Calculated properties

In3GaPSb3 in Amm2
functional: WC
volume: 31.1 Å³/atom

α-molybdic anhydride
functional: vdW-DF-C09
volume: 12.3 Å³/atom
measured: volume = 12.69 Å³/atom (diffraction)